r2SCAN+SOC predicts that C5Si3 (Cm, monoclinic) has a volume of 9.2 Å³/atom.
rev-vdW-DF2 predicts that Pb2SnCl6 (R-3m) has a volume of 30.1 Å³/atom.
optB88-vdW gives ZrAsSe (Immm, orthorhombic) a volume of 20.9 Å³/atom.
HSE06+D3 gives TeF6 (Im-3m) (at 8 GPa) a volume of 14.0 Å³/atom.
r2SCAN+D3(BJ)-ATM predicts that BaCdPt2Ga intermetallic (I-4m2, tetragonal) has a volume of 22.3 Å³/atom.
WC gives zinc-blende InSb (F-43m) (+1.2% uniaxial strain along [001]) a volume of 34.7 Å³/atom. Experimentally, unstrained InSb (F-43m) has a volume of 33.98 Å³/atom (diffraction).
MACE-MPA-0 (machine-learned potential) gives Pd3Au2Sn intermetallic (P2/m, monoclinic) a volume of 17.1 Å³/atom.
MACE-MPA-0 (machine-learned potential) gives ZrPtNi4 intermetallic (F-43m, cubic) a volume of 13.2 Å³/atom.
DFT-LDA predicts that InAlB2P4 (Pmm2, orthorhombic) (at 5 GPa) has a volume of 15.6 Å³/atom.
PET-OMat-S (machine-learned potential) predicts that ordered In0.375Ga0.625P (P3m1, trigonal) has a volume of 22.9 Å³/atom.
PET-OMat-S (machine-learned potential) gives TaRh2Ni intermetallic (P4/mmm, tetragonal) a volume of 14.0 Å³/atom.
r²SCAN gives Sr2TiNbO6 (strontium titanium niobium oxide) (I4/m, tetragonal) (uniaxially strained by +2% along [110]) a volume of 12.7 Å³/atom.